Simulation summary

Compound	Space group	System	Method	Remark	Energy of formation [eV/atom]	observed
Tl3NSe3	R3m, No. 160	-	PBEsol	doubtful: it includes the strain energy of another functional's geometry	0.14	-
SbAs	R3m	-	MACE-MPA-0 (machine-learned potential)	-	-0.02	-
Ga5P3As2	R3m, No. 160	-	LDA	doubtful: it includes the strain energy of another functional's geometry	-0.38	-
CSi5	C2/m, No. 12	-	LDA	-	0.26	-
MoPBr	P6_3mc, No. 186	two-dimensional (2D) nanosheet, layer number N = 1	LDA	doubtful: it includes the strain energy of another functional's geometry	-0.29	-
WHf2MoS5Se3	Pm, No. 6	-	r2SCAN	doubtful: it includes the strain energy of another functional's geometry	-1.03	-
InGaSe2 (indium gallium selenide)	P2/m, No. 10	-	LDA	doubtful: it includes the strain energy of another functional's geometry	-0.40	-
WN (tungsten nitride)	P6_3mc, No. 186	-	SevenNet-l3i5 (machine-learned potential)	-	-0.13	WN (phase not stated): formation enthalpy -24 kJ/mol
ilmenite NaNbO3	-	-	LDA	doubtful: it includes the strain energy of another functional's geometry	-2.85	NaNbO3 (orthorhombic perovskite, Pbcm): formation enthalpy -1299 kJ/mol (powder, 298 K, oxide melt solution calorimetry with thermochemical cycle)
Ga5AlSb4As2	C2, No. 5	-	MACE-MPA-0+D3(BJ) (machine-learned potential)	-	-0.17	-
LuYIr6C4 (lutetium yttrium iridium carbide)	P6/mmm, No. 191	-	RPBE	-	0.10	-
Al2InGa3As2N4	P1	-	PBEsol	-	-0.47	-
In6C3Te2S	Cm	-	MACE-MPA-0 (machine-learned potential)	-	0.41	-
ZrTiO4	P21	-	r2SCAN	-	-3.53	ZrTiO4 (orthorhombic alpha-PbO2 type, disordered, Pbcn): formation enthalpy -2015 kJ/mol (powder, 298 K, oxide-melt solution calorimetry with tabulated oxide enthalpies)
NbWS4 (niobium tungsten sulfide)	Pmma, No. 51	two-dimensional (2D) nanosheet, layer number N = 1	SevenNet-0 (machine-learned potential)	doubtful: it includes the strain energy of another functional's geometry	-0.94	-
Al2Cl3F3	Fmmm	-	SevenNet-l3i5 (machine-learned potential)	-	-2.34	-
Al2B4P5N	Cm	-	PET-MAD-S 1.6 (machine-learned potential)	-	-0.45	-
intermetallic Hf3Zr	Pmm2, No. 25	-	PBE	doubtful: it includes the strain energy of another functional's geometry	0.01	-
In2GaB3N6	P-6, No. 174	-	MACE-MPA-0 (machine-learned potential)	doubtful: it includes the strain energy of another functional's geometry	-0.24	-
RuNiSi4 (ruthenium nickel silicide)	P4/mmm, No. 123	-	MACE-MPA-0 (machine-learned potential)	doubtful: it relaxed to a cell whose proportions differ from the given one's by over 8%	-0.37	-
HfMo2Nb2C5 (hafnium molybdenum niobium carbide)	Imm2, No. 44	-	LAK	doubtful: it includes the strain energy of another functional's geometry	-0.40	-
Ti3MoN2 (titanium molybdenum nitride)	Imm2, No. 44	-	LDA	doubtful: it includes the strain energy of another functional's geometry	-1.36	-
Ti4AlCN2	P3m1, No. 156	-	revPBE	doubtful: it includes the strain energy of another functional's geometry	-1.14	-
WS3 (tungsten sulfide)	P4/ncc, No. 130	two-dimensional (2D) nanosheet, layer number N = 1	r2SCAN	doubtful: it includes the strain energy of another functional's geometry	-0.38	-
Al6As4SbP	C222, No. 21	-	PBEsol+D3(BJ)	doubtful: it includes the strain energy of another functional's geometry	-0.31	-
W2Nb2SeS3Te4	P3m1	-	rVV10	-	-0.49	-
Ba2Cl3F	Pmc2_1, No. 26	-	PBEsol	-	-2.95	-
In2Hf2O7 (indium hafnium oxide)	C2/m, No. 12	-	MACE-MPA-0+D3(BJ) (machine-learned potential)	-	-2.70	-
cotunnite-type CaH2	Pnma	-	MACE-MPA-0 (machine-learned potential)	-	-0.64	formation enthalpy -186.2 kJ/mol (298 K)
Pb5S4Se	R-3m, No. 166	-	PBEsol	-	-0.55	-
Ge6Se7S5	P1, No. 1	-	MACE-MPA-0 (machine-learned potential)	doubtful: it relaxed to a cell whose proportions differ from the given one's by over 8%	-0.30	-
AlVC2 (aluminum vanadium carbide)	P6_3mc, No. 186	-	PBEsol	-	0.16	-